- rock salt RbCl [Fm-3m, cubic]: DFT (r2SCAN) lattice parameter along the a axis 6.631 Å [observed: a = 6.553 Å (rock-salt)]
- RhSi [P21/c]: OFR2 lattice parameter along the a axis 4.552 Å, cell length b 4.559 Å, c 5.584 Å, ∠(a, c) 114.73 deg [observed: a = 4.588, b = 4.568, c = 5.535 Å (on the paper's own axes)]
- CdCl2-type NiCl2: DFT (PBE) lattice parameter along the a axis 3.495 Å, c 20.061 Å [observed: a = 3.483, c = 17.4 Å (diffraction)]
- rhombohedral K3B6O10Br [R3m, rhombohedral]: r2SCAN+rVV10 lattice parameter along the a axis 10.089 Å, c 8.748 Å [observed: a = 10.115, c = 8.859 Å (single crystal)]
- orthorhombic RhGe: r2SCANh lattice parameter along the a axis 5.656 Å, cell length b 3.265 Å, c 6.442 Å [observed: a = 5.704, b = 3.215, c = 6.504 Å (orthorhombic MnP-type, Pnma setting, single crystal X-ray diffraction, on the paper's own axes)]
- vulcanite CuTe [Pmmn, orthorhombic]: MS2 lattice parameter along the a axis 3.182 Å, cell length b 3.933 Å, c 7.245 Å [observed: a = 3.154, b = 4.093, c = 6.962 Å (vulcanite, orthorhombic Pmmn, on the paper's own axes)]
- orthorhombic Ba4B11O20F [Cmc21, orthorhombic]: r2SCAN+D3 lattice parameter along the a axis 18.787 Å, cell length b 10.673 Å, c 8.606 Å [observed: a = 18.811, b = 10.715, c = 8.603 Å (296 K, diffraction, on the paper's own axes)]
- MgCu2-type CeAl2: HSE06+D3 lattice parameter along the a axis 7.930 Å [observed: a = 8.06 Å (C15 (Cu2Mg type), diffraction)]
- hexagonal ScOs2 intermetallic [P63/mmc, hexagonal]: rev-vdW-DF2 lattice parameter along the a axis 5.195 Å, c 8.488 Å [observed: a = 5.179, c = 8.484 Å (C14)]
- tetragonal HgF (mercury fluoride) [I4/mmm, tetragonal]: DFT (PBEsol) lattice parameter along the a axis 3.681 Å, c 10.884 Å [observed: a = 3.673, c = 10.884 Å]
- θ-Fe4Al13: rVV10 lattice parameter along the a axis 15.463 Å, cell length b 8.036 Å, c 12.440 Å, ∠(a, c) 107.72 deg [observed: a = 15.495, b = 8.084, c = 12.491 Å (monoclinic, powder XRD, on the paper's own axes)]
- aluminate sodalite Ca4Al6WO16 [I-43m, cubic]: MS2 lattice parameter along the a axis 9.364 Å [observed: a = 9.29 Å (diffraction)]
- orthorhombic BaHgS2 (barium mercury sulfide) [Pmc21, orthorhombic]: B3LYP lattice parameter along the a axis 4.316 Å, cell length b 14.833 Å, c 7.551 Å [observed: a = 4.217, b = 14.409, c = 7.335 Å (296 K, diffraction, on the paper's own axes)]
- As2O5 [P212121]: r2SCAN+D3 lattice parameter along the a axis 4.637 Å, cell length b 8.417 Å, c 8.679 Å [observed: a = 4.626, b = 8.449, c = 8.646 Å (diffraction, on the paper's own axes)]
- cubic LiCu3TiS4 (lithium copper titanium sulfide) [P-43m, cubic]: DFT (r2SCAN) lattice parameter along the a axis 5.482 Å [observed: a = 5.506 Å (single crystal, 293 K, single-crystal X-ray diffraction)]
- chalcopyrite-type ZnGeP2: hybrid DFT (HSE06) lattice parameter along the a axis 5.469 Å, c 10.752 Å [observed: a = 5.465, c = 10.708 Å (chalcopyrite, single crystal)]
- chalcopyrite CuGaS2 [I-42d, tetragonal]: r2SCAN0 lattice parameter along the a axis 5.336 Å, c 10.474 Å [observed: a = 5.36, c = 10.49 Å (tetragonal)]
- B1 MgS: DFT (r2SCAN) lattice parameter along the a axis 5.204 Å [observed: a = 5.2 Å (298 K, X-ray powder diffraction)]
- zinc blende GaN: r2SCAN+D4 lattice parameter along the a axis 4.483 Å [observed: a = 4.49 Å (zincblende)]
- triclinic AgBiP2S6 [P-1, triclinic]: B3LYP (remark: it relaxed far from the starting structure) lattice parameter along the a axis 6.670 Å, cell length b 11.057 Å, c 12.486 Å, α 118.61 deg, ∠(a, c) 88.91 deg, unit cell angle ∠(a, b) 95.33 deg [observed: a = 6.383, b = 7.144, c = 9.537 Å (single crystal, 298 K, single-crystal X-ray diffraction, on the paper's own axes)]
- ZnIn2Te4 [I-4]: BLYP lattice parameter along the a axis 6.435 Å, c 13.005 Å [observed: a = 6.11, c = 12.22 Å]
- pyrophanite (MnTiO3): hybrid DFT (HSE06) lattice parameter along the a axis 5.121 Å, c 14.295 Å [observed: a = 5.155, c = 14.18 Å (pyrophanite, ilmenite type, 298 K, X-ray diffraction)]
- tetragonal AuI (gold iodide) [P42/ncm, tetragonal]: revTPSS lattice parameter along the a axis 4.212 Å, c 15.018 Å [observed: a = 4.35 Å (AuI type, tetragonal)]
- hexagonal TaB2: RPBE lattice parameter along the a axis 3.115 Å, c 3.340 Å [observed: a = 3.088, c = 3.226 Å (hexagonal)]